Simulation summary

We ran DFT (PBEsol) on HfNiSi (I4/mmm) (remark: doubtful) and found that its electron-phonon coupling constant λ is 0.377.
When PtGe2 (Pnnm) (on the lattice of PtSi2) is calculated with DFT (PBEsol), the electron-phonon coupling constant λ is 0.402 and the electrons' mean free path at 300 K is 8.257 nm.
When C3MoW2 (Cm) is calculated with r2SCAN meta-GGA, the electron-phonon coupling constant λ is 0.168 and the electrons' mean free path at 300 K is 22.85 nm.
When CN3V4 (Cmm2) is calculated with r2SCAN meta-GGA, the electron-phonon coupling constant λ is 0.360 and the electrons' mean free path at 300 K is 4.099 nm.
When CaCd3 (Pm-3m) is calculated with DFT (PBEsol) (remark: doubtful), the electron-phonon coupling constant λ is 0.736 and the electrons' mean free path at 300 K is 5.538 nm.
We ran r2SCAN meta-GGA on CS2Sc4 (Cmmm) and found that its electron-phonon coupling constant λ is 0.265 and its electrons' mean free path at 300 K is 7.290 nm.
When B19 IrW (Pmma) is calculated with DFT (PBEsol), the electron-phonon coupling constant λ is 0.423 and the electrons' mean free path at 300 K is 8.463 nm.
When AgRh2Sn (Fm-3m) is calculated with r2SCAN meta-GGA, the electron-phonon coupling constant λ is 0.109 and the electrons' mean free path at 300 K is 32.78 nm.
We ran DFT (PBEsol) on AgCu2 (Immm) and found that its electron-phonon coupling constant λ is 0.149 and its electrons' mean free path at 300 K is 34.18 nm.
We ran r2SCAN meta-GGA on MoRu7 (Cmm2) and found that its electron-phonon coupling constant λ is 0.536 and its electrons' mean free path at 300 K is 5.856 nm.
When CNNb2Ta2 (Imm2) (on the lattice of Ta2Mo2CN) is calculated with r2SCAN meta-GGA, the electron-phonon coupling constant λ is 1.246 and the electrons' mean free path at 300 K is 1.693 nm.
We ran r2SCAN meta-GGA on ruthenium diboride (Pmmn) and found that its electron-phonon coupling constant λ is 0.400 and its electrons' mean free path at 300 K is 8.722 nm. As measured, it has an electron–phonon coupling constant of 0.37 (polycrystal, by McMillan's formula, McMillan formula).
We ran r2SCAN meta-GGA on bcc tantalum and found that its electron-phonon coupling constant λ is 1.020 and its electrons' mean free path at 300 K is 3.350 nm. In experiments on Ta (Im-3m), the electron–phonon coupling constant is 0.69 (empirical, from tunnelling or Tc measurements).
When half-Heusler CuMgSn is calculated with r2SCAN meta-GGA, the electron-phonon coupling constant λ is 0.274 and the electrons' mean free path at 300 K is 19.24 nm.
We ran DFT (PBEsol) on Al2W (Cmcm) and found that its electron-phonon coupling constant λ is 0.169 and its electrons' mean free path at 300 K is 10.86 nm.
When Y2PdSn3 (Cm) is calculated with r2SCAN meta-GGA, the electron-phonon coupling constant λ is 0.761 and the electrons' mean free path at 300 K is 2.471 nm.